- alpha-sodium tetraborate (P-1, No. 2): LAK lattice constant a 6.498 Å, cell length b 8.576 Å, lattice constant c 10.402 Å, lattice angle α 93.28 deg, angle β between lattice vectors a and c 94.82 deg, angle between the a and b axes 90.50 deg
- monoclinic TlAsSe2 (P2_1/c, No. 14): HSE06 (remark: it relaxed far from the starting structure) lattice constant a 6.470 Å, cell length b 24.206 Å, lattice constant c 12.978 Å, angle β between lattice vectors a and c 103.76 deg
- tetragonal AlInP2 (I-42d, No. 122): rev-vdW-DF2 lattice constant a 5.704 Å, lattice constant c 11.356 Å
- perovskite gadolinium manganite: r²SCAN+D4 lattice constant a 5.813 Å, cell length b 7.440 Å, lattice constant c 5.317 Å [measured: a = 5.318, b = 5.866, c = 7.431 Å (orthorhombic distorted perovskite (Pbnm), single crystal, Pbnm setting, on the paper's own axes)]
- rutile magnesium fluoride (P4_2/mnm, No. 136): LDA lattice constant a 4.555 Å, lattice constant c 3.012 Å [measured: a = 4.621, c = 3.053 Å]
- erbium aluminum garnet (Er3Al5O12): r²SCANh lattice constant a 11.905 Å [measured: a = 11.98 Å (garnet)]
- cubic barium hexaboride (BaB6) (Pm-3m, No. 221): vdW-DF2 lattice constant a 4.307 Å [measured: a = 4.28 Å (CaB6 type, X-ray diffraction)]
- Th3Si2 (P4/mbm): HSE06+D3 lattice constant a 7.741 Å, lattice constant c 4.069 Å [measured: a = 7.841, c = 4.166 Å (tetragonal)]